Computed values

According to rSCAN, Cu5 W1 [P6₃22] (remark: doubtful: the average over energy may be far from the value at the Fermi level itself, and can even change the other way) has a DOS within ~0.4 eV of E_F of 0.611 states/eV per atom.

According to DFT (LDA), TaNb5N6 [Cm] (+1.5% biaxial strain in the (001) plane) has a DOS within ~0.4 eV of E_F of 0.215 states/eV per atom.

According to DFT (PBEsol), Cr4 Cu1 O8 Zn1 [I-4m2] (biaxially strained by +3.6% in the (100) plane, cell otherwise fixed) has a DOS within ~0.4 eV of E_F of 0.372 states/eV per atom, a spin polarization P close to the Fermi level of -9.99 %, a max. atomic spin moment m_s of 2.257 μB and a total energy per atom referenced to zero strain of 30.01 meV/atom.

According to DFT (PBE), TaWSSe3 [Pm] (+1.5% uniaxial strain along [100]) has a DOS within ~0.4 eV of E_F of 0.323 states/eV per atom.

According to DFT (LDA), Pt3NiSi4 [Cmc21] has a DOS within ~0.4 eV of E_F of 0.259 states/eV per atom.

At the LDA (VWN) level, Ta3NbTi2C6 [C2] shows a DOS within ~0.4 eV of E_F of 0.319 states/eV per atom.

According to DFT (PBEsol), potassium trifluorocobaltate(II) [P4/mmm] (under uniaxial strain of -2% in the [100] direction) has a DOS within ~0.4 eV of E_F of 0.680 states/eV per atom, a max. atomic spin moment m_s of 2.631 μB, a total energy per atom referenced to zero strain of 1.622 meV/atom and a uniaxial stress (+ tensile, − compressive) of -1.993 GPa. Experiment gives unstrained KCoF3 (P4/mmm) an ordered moment of 3.33 μB (powder, for Co, neutron diffraction).

According to DFT (LDA), Pt3 S1 Se7 Ti1 [Pm] (under 4 GPa) (remark: doubtful) has a DOS within ~0.4 eV of E_F of 0.272 states/eV per atom.